r²SCAN+rVV10 run on CdF2·H2O in Cmc2_1 finished: convex hull distance ΔE_hull = 52 meV per atom, cohesive energy per atom = 3.52 eV per atom, crystal density = 5.20 g/cc
r2SCAN run on Ba3Lu2TcO9 in P-3m1 finished: Tc quadrupolar coupling magnitude = 36.2 MHz, frequency of the uppermost Tc NQR line = 6.03 MHz
r2SCAN run on Sr3ZnIrO6 in C2/c finished: elastic tensor component C46 = -4.3 GPa
r2SCAN run on TiTa5Mn4 in P4/mmm finished: volume = 14.8 Å^3/atom
r²SCAN+rVV10 run on Ac4N3 in R-3m finished: volume = 24.6 Å^3/atom
r²SCAN+rVV10 shifted to the HSE06 gap run on Ba2CeZnS5 in Cmc2_1 finished: n∞ = 2.36, ε∞ = 5.59, n(589 nm) = 2.58, long-wavelength refractive-index anisotropy = 0.129, birefringence Δn at 589 nm = 0.198, direct absorption onset at α = 1 μm⁻¹ = 2.33 eV
r2SCAN run on YMg2SnN in P4/mmm finished: reflectivity at 450 nm = 48 %, reflectivity at 550 nm = 45 %, reflectivity at 633 nm = 43 %, reflectivity at 650 nm = 43 %
r²SCAN+U run on paraelectric hexagonal yttrium manganate finished: maximum integrated spin magnetization within an atomic sphere = 3.24 Bohr magnetons [expt.: YMnO3 (hexagonal, P63cm): ordered moment 2.9 μB (for Mn, 30 K, neutron powder diffraction)]
r2SCAN run on YMoN3 in Cmcm finished: yttrium electric field gradient (Vzz) = -5.72 ×10²¹ V/m², Y-site field-gradient asymmetry parameter = 0.07, molybdenum electric field gradient (Vzz) = -11.7 ×10²¹ V/m², Mo-site field-gradient asymmetry parameter = 0.32, Mo quadrupolar coupling magnitude = 6.22 MHz, frequency of the uppermost Mo NQR line = 1.83 MHz
r2SCAN run on RbC4O2N2H3S (rubidium thiobarbiturate) in C2/m finished: hydrostatic pressure coefficient of the energy gap = -172 meV/GPa, calculated band-gap deformation potential dE_g/d ln V = 2.45 eV, calculated hydrostatic deformation potential of the lowest direct gap (dE/d ln V) = 2.43 eV, bulk modulus under hydrostatic loading = 14.2 GPa
r2SCAN run on Hf3Co2RhAl3 in P-62m (remark: metallic, and in good metals electrons carry most of the heat) finished: bulk-to-shear modulus ratio = 2.23, vl = 5.01 km s⁻¹, transverse elastic wave velocity vt = 2.65 km s⁻¹, average sound velocity = 2.97 km s⁻¹, ΘD = 351 K, minimum lattice thermal conductivity = 0.91 W/(m K)
r2SCAN run on Y2Pt3AgGa4 in P-4m2 finished: imaginary part of the interband dielectric function at 3 eV = 7.4, imaginary part of the interband dielectric function at 5 eV = 7.4
r2SCAN run on GdPd2Si in Pnma finished: unscreened plasma frequency = 2.49 eV, root mean square (RMS) electron velocity on the Fermi surface = 3.21 ×10⁵ m/s, interconnect figure of merit ρλ = 27.7 ×10⁻¹⁶ Ω m², smallest principal plasma frequency = 1.84 eV, ωp,max = 3.04 eV, ρλ along the most favorable axis = 19.6 ×10⁻¹⁶ Ω m²
r²SCAN+rVV10 run on BaZrZnAs3 in P2_1/m finished: volume = 25.1 Å^3/atom
r²SCAN+rVV10 run on PtAu2Bi4 in Cmmm finished: shortest Au–Au bond length = 2.76 angstrom, Au–Bi nearest-neighbor distance = 2.88 angstrom, Pt–Bi nearest-neighbor distance = 2.92 angstrom
r²SCAN+rVV10 run on Rb4Na2BiP in P-6m2 finished: hole effective mass in the ab plane = 1.9 m_0, c-axis hole mass mh,c = 11 m_0